| Compound | Symmetry | System | Theory | Remark | Result | experiment |
|---|---|---|---|---|---|---|
| hexagonal Na3Sb | - | (10-10)-oriented surface, 13.9 Å thick layer | DFT-PBE | - | γ_surf 0.64 J/m² | - |
| NbMoS4 | Cm | two-dimensional (2D) nanosheet, 2L | PBE+D3(BJ) | - | average nearest-neighbor distance ⟨dNN⟩ 2.418 Å; vertical height h between the lowest and highest atoms 9.025 Å; average interlayer spacing 5.880 Å | - |
| ordered PbTe0.5Se0.5 | P4/mmm | - | PET-MAD-S 1.6 (machine-learned potential) | - | volume per atom 32.5 Å3/atom | - |
| CoFe | Imma | (001)-oriented surface, 4.0 Å thick layer | DFT-PBEsol | - | net magnetization 2.24 μ_B/atom | - |
| Al3PAs2 | Imm2 | (010)-oriented surface, 18.0 Å thick layer | DFT-PBE | - | γ_surf 0.72 J/m² | - |
| TiVO4 | Cmmm | (100)-oriented surface, 6.4 Å thick layer | DFT-PBEsol | doubtful | electronic density of states near the Fermi level (within about 0.2 eV) 0.227 states/eV per atom; spin polarisation in the vicinity of the Fermi level 94.76 % | - |
| MgPbO2 | P4mm | two-dimensional (2D) nanosheet, layer count 1 | HSE06@PBE | - | computed Eg^dir 3.135 eV | - |
| r-BN | - | two-dimensional (2D) nanosheet, 4L | hybrid DFT (HSE06) | doubtful | IP 6.27 eV | - |
| ordered InSe0.5S0.5 | - | two-dimensional (2D) nanosheet | DFT-PBE | - | a 3.989 Å; vertical height h between the lowest and highest atoms 5.273 Å | - |
| CoNiSi4 | C2/m | - | PET-OMat-S (machine-learned potential) | - | volume per atom 13.0 Å3/atom | - |
| Mg2CdO3 | P-3m1 | (10-10)-oriented surface, 5.3 Å thick layer | DFT (LDA) | - | γ_surf 2.51 J/m² | - |
| CsKF2 | P4/mmm | (110) surface, 5.7 Å film | DFT (r2SCAN) | - | computed Eg^dir 5.093 eV | - |
| LaYAl2O6 | R32 | - | PBE0 | - | computed maximum gap around the Fermi energy 6.940 eV; computed ε(lowest unoccupied) − ε(highest occupied) 6.940 eV | - |
| Al2In2PAs2Sb | Pmm2 | - | DFT-PBE | - | computed maximum gap around the Fermi energy 0.385 eV; computed ε(lowest unoccupied) − ε(highest occupied) 0.385 eV | - |
| Al4As3Bi | P3m1 | neutral missing As atom (site 1 of 3), 32-atom host supercell | SCAN | doubtful | M_tot per cell 0.425 μ_B; largest single-site spin moment (m_max) 0.055 μ_B | - |
| alpha-cristobalite SiO2 | P43212 | (001) surface, 7.1 Å film | HSE06@PBE | - | computed Eg^dir 5.443 eV | bulk SiO2 (P42/mnm): optical gap = 8.75 eV (single crystal, 290 K, optical absorption threshold) |
| NbV5Sn2 | P-4m2 | - | AM05 | doubtful | electronic density of states near the Fermi level (within about 0.4 eV) 1.131 states/eV per atom | - |
| TiTaNb2C4 | P4mm | - | DFT (r2SCAN) | - | volume per atom 11.0 Å3/atom | - |
| HfNiSi | - | (110) film, about 10 Å thick (on the ordered crystal's own axes) | DFT-PBE | - | WF 4.03 eV | - |
| InTe | Fm-3m | (001) surface, 18.5 Å film | DFT-PBEsol | - | electronic density of states near the Fermi level (within about 0.2 eV) 0.451 states/eV per atom | - |
| cubic BaSnO3 | Pm-3m | neutral missing Sn atom, 35 atoms per supercell, pure elements as reference | PET-OMat-S (machine-learned potential) | - | formation energy 9.70 eV | - |
| GeSi2N4 | I-42d | - | PBE+D3(BJ) | - | computed maximum gap around the Fermi energy 2.998 eV; computed ε(lowest unoccupied) − ε(highest occupied) 2.998 eV | - |
| Pb5S2Se3 | I4/mmm | (100) surface, 6.4 Å film | MACE-MPA-0 (machine-learned potential) | - | γ_surf 0.42 J/m² | - |
| TiNiGeV | Pmn2_1 | - | optB88-vdW | - | electronic density of states near the Fermi level (within about 0.2 eV) 1.086 states/eV per atom | - |
| TlGaTe2 | I4/mcm | - | PW91 | doubtful: it includes the strain energy of another functional's geometry | formation energy per atom -0.35 eV atom⁻¹ | - |
| ordered W0.5Mo0.5O3 | Pm | two-dimensional (2D) nanosheet, 2L | DFT-PBE | - | effective mass of electrons 0.55 mₑ | - |
| Ca2ZnN2 | I4/mmm | neutral missing Zn atom, 25-atom host supercell | DFT-PBEsol | - | mean radial shift ⟨Δr⟩ of the defect's first neighbours (negative if inward) 0.202 Å; displacement d_max of the most displaced host atom 0.202 Å | - |
| WC-type NbN | P-6m2 | (11-20) surface, 13.3 Å film | DFT-PBE | - | electronic density of states near the Fermi level (within about 0.2 eV) 0.395 states/eV per atom | - |
| Mg2SiO4 | Fd-3m | - | rigid-ion Morse (force field) | - | modulus of rigidity (Hill average) 98.74 GPa; Young's modulus (Voigt–Reuss–Hill average) 250.9 GPa; elastic stiffness c11 298.3 GPa; elastic stiffness c12 124.1 GPa; elastic stiffness c44 107.4 GPa; Poisson's ratio from the Hill-averaged bulk and shear moduli 0.271 | shear modulus = 119 GPa (ringwoodite, anhydrous), C11 = 327 GPa (single crystal, Brillouin scattering), C12 = 112 GPa (γ, spinel type (ringwoodite)), C44 = 126 GPa (single crystal, Brillouin scattering); Mg2SiO4 (Pnma): Young's modulus = 198 GPa (296 K, from the bulk modulus and Poisson's ratio measured by Chung); Mg2SiO4 (orthorhombic, Pnma): Poisson's ratio = 0.239 (polycrystal, 293 K) |
| ordered HgSe0.5S0.5 | P-4m2 | - | WC | doubtful: it includes the strain energy of another functional's geometry | excess enthalpy over a mechanical mixture of F-43m HgS and F-43m HgSe 4.910 meV atom⁻¹ | - |
| fcc NiH | - | (110)-oriented surface, 3.9 Å thick layer | PET-OMat-S (machine-learned potential) | - | γ_surf 1.61 J/m² | - |
| ordered Mg0.75Zn0.25SiN2 | P1 | - | DFT-PBEsol | - | formation energy per atom -1.18 eV atom⁻¹ | - |